First-principles data

| compound | symmetry | case | functional | remark | result | measured |
|---|---|---|---|---|---|---|
| AlSb | F-43m | - | HSE06 | without LO-TO splitting | highest-frequency Γ mode without LO–TO splitting 319 cm^-1 | highest zone-centre phonon 319 cm⁻¹ (infrared reststrahlen reflectivity) |
| Au2Cu3 | I4/mmm | at 3 GPa | r²SCAN | without LO-TO splitting | highest-frequency Γ mode without LO–TO splitting 212 cm^-1 | - |
| In3AlPAs3 | R3m | -1.5% [1-100] uniaxial strain | r²SCAN | - | calculated band gap Eg 0.70 eV | - |
| TiNiAgAl | F-43m | at 8 GPa | SCAN | - | cell volume per atom 13.6 Å3/atom | - |